First-principles data

We ran PET-MAD-S 1.6 (machine-learned potential) on NaLa2TlSe3S [C2/m] (C2/m order with 50% unlike pairs) and found that its K0 is 36 GPa.
When Sr₂TiSnO₆ [Fm3̄m, #225] is calculated with HSEsol, the theoretical VBM–CBM gap is 4.79 eV.
Experiment gives C26H12Br4FeO2S12 (C2/c) a volume of 15.47 Å³/atom (296 K, diffraction). When C₂₆H₁₂Br₄FeO₂S₁₂ [C2/c, #15] is calculated with r2SCAN+D3(BJ), the atomic volume is 15.0 Å³/atom.
We ran HSE06 on ZrTi₂PtSi₄ [Pm, #6] and found that its theoretical VBM–CBM gap is 0.00 eV.